Computed values

| crystal | space group | case | functional | remark | result | experimental value |
|---|---|---|---|---|---|---|
| CdI2 (cadmium iodide) | - | freestanding sheet, biaxial strain ε_∥ = +4% | r2SCAN | - | elastic strain energy 18.27 meV per atom; average in-plane stress (tensile positive) 1.264 N/m | - |
| orthorhombic VTiO4 | Cmmm, No. 65 | - | PBEsol | - | calculated density 4.493 g/cm³; average distance from each atom to its closest neighbor 1.919 Å; lattice constant a 6.440 Å; b-axis lattice constant 6.501 Å; lattice parameter c 2.875 Å; shortest V nearest-neighbor distance 1.909 Å | - |
| anatase titanium dioxide | I4_1/amd, No. 141 | - | PBE | without LO-TO splitting | ω_max(Γ) 599 1/cm | highest zone-centre phonon 639 cm⁻¹ (anatase, powder, Raman) |
| Na3NbO8 | I-42m | - | LDA | - | computed VBM–CBM gap 2.62 eV | - |
| Pt3Cd3Sn2 | Pm | +3% uniaxial strain along [001], other dimensions held | PBEsol | - | average distance from each atom to its closest neighbor 2.720 Å; shortest Sn nearest-neighbour distance 2.646 Å; maximum distance from Sn to its first-shell neighbors 2.975 Å | - |
| orthorhombic Ni7Fe | Cmmm, No. 65 | - | PET-OMat-S (machine-learned potential) | - | heat of formation -0.04 eV atom⁻¹ | - |
| MgZn3O4 | Cm | +2.4% biaxial strain in the (100) plane, other dimensions held | PBE | - | computed VBM–CBM gap 1.27 eV | MgZn3O4 (alloy, P63mc): band gap 3.83 eV (film, optical absorption) |
| tetragonal AlGaP2 | P-4m2, No. 115 | uniaxial strain ∥ [100]: -1.5% | PBE+D3(BJ) | - | atomic volume 20.2 Å3/atom | - |
| trigonal AlGa5N6 | P31m, No. 157 | uniaxial strain ∥ [11-20]: +2% | HSE06@PBE | - | computed VBM–CBM gap 3.19 eV | - |
| BiSbTe3 | Cm | - | PBE+D3(BJ) | doubtful | density of states within about 0.2 eV of the Fermi energy 0.049 states/eV per atom | - |
| hexagonal-diamond germanium | - | at 1.5 GPa | optB88-vdW | - | minimum optical phonon frequency ω_min at the Γ point (imaginary modes negative) 48.18 1/cm | - |
| orthorhombic TiHfN | Pmn2_1, No. 31 | (010) in-plane biaxial strain of +1.2% | PBEsol | - | computed VBM–CBM gap 0.00 eV | - |
| tetragonal In2CuLiS4 | I-4, No. 82 | - | r2SCAN | - | electron band mass 0.19 mₑ | - |
| tetragonal BiSrNO2 | I4/mcm, No. 140 | - | PBEsol | - | heat of formation -1.04 eV atom⁻¹ | - |
| hexagonal Bi3GaSc2 | P-6m2, No. 187 | (11-20) in-plane biaxial strain of -2.25% | PBEsol | - | density of states within about 0.2 eV of the Fermi energy 0.579 states/eV per atom | - |
| orthorhombic SrSiS2F2 | Pmn2_1, No. 31 | - | rev-vdW-DF2 | - | computed VBM–CBM gap 2.32 eV | - |
| orthorhombic Re3B | Cmcm, No. 63 | - | AM05 | - | density of states within about 0.2 eV of the Fermi energy 0.557 states/eV per atom | - |
| Ta3B2Si | P-3m1 | +1.6% uniaxial strain along [0001] | PET-OMat-S (machine-learned potential) | - | atomic volume 13.8 Å3/atom | - |
| hexagonal InPd4Ge | P-6m2, No. 187 | - | PBE | - | calculated density 10.45 g/cm³; average distance from each atom to its closest neighbor 2.645 Å; lattice constant a 4.472 Å; lattice parameter c 5.625 Å; mean first-shell distance ⟨R⟩ for the Pd site 2.877 Å | - |
| Bi2S2ICl | Pmn21 | - | LDA | doubtful: it includes the strain energy of another functional's geometry | heat of formation -0.72 eV atom⁻¹ | - |
| trigonal Zn2SeTe | P3m1, No. 156 | (0001) in-plane biaxial strain of +3%, no out-of-plane cell relaxation | PBEsol | - | average distance from each atom to its closest neighbor 2.530 Å; shortest Te nearest-neighbour distance 2.627 Å; maximum distance from Te to its first-shell neighbors 2.655 Å | - |
| 4H-SiC | P63mc | -2.4% uniaxial strain along [0001], other dimensions held | r2SCAN | - | computed direct gap E_g,dir 3.841 eV | unstrained SiC (cubic, F-43m): smallest direct gap 6.0 eV (300 K) |
| ZrSnN2Cl2 | - | sheet, +1% biaxial strain in its plane | HSE06@PBE | - | computed VBM–CBM gap 2.62 eV | - |
| hexagonal ReBaO3 | P6_3/mmc, No. 194 | - | rSCAN | doubtful: it includes the strain energy of another functional's geometry | heat of formation -2.08 eV atom⁻¹ | - |
| hexagonal MoC (molybdenum monocarbide) | P6_3/mmc, No. 194 | - | PBE | - | atomic volume 10.5 Å3/atom | - |
| rhombohedral NbTiHf2N4 | R3m, No. 160 | - | PET-OMAD-S (machine-learned potential) | - | isotropic shear modulus μ (Hill approximation) 143.1 GPa; E_Hill 363.3 GPa; elastic tensor component C11 441.3 GPa; elastic tensor component C12 136.7 GPa; elastic tensor component C13 205.9 GPa; elastic tensor component C33 380.1 GPa | - |
| Ta2Mo2Ge3Si5 | Amm2 | on the lattice of V2Mo2Ge3Si5 | PBEsol | - | density of states within about 0.4 eV of the Fermi energy 0.266 states/eV per atom | - |
| WMo3S6Se2 | Pm | - | r2SCAN+rVV10 | doubtful: it includes the strain energy of another functional's geometry | heat of formation -0.95 eV atom⁻¹ | - |
| trigonal Co8TiNb2Ta | P3m1, No. 156 | - | r2SCAN+rVV10 | doubtful | net spin moment 0.96 μB/atom | - |
| trigonal AlGaNAs | P3m1, No. 156 | - | PBE | - | density of states within about 0.2 eV of the Fermi energy 0.136 states/eV per atom | - |
| trigonal AlGaN2 | P3m1, No. 156 | - | LDA | - | atomic volume 10.7 Å3/atom | - |
| rhombohedral NbTaLi2S6 | R3, No. 146 | - | PBE | - | atomic volume 19.5 Å3/atom | - |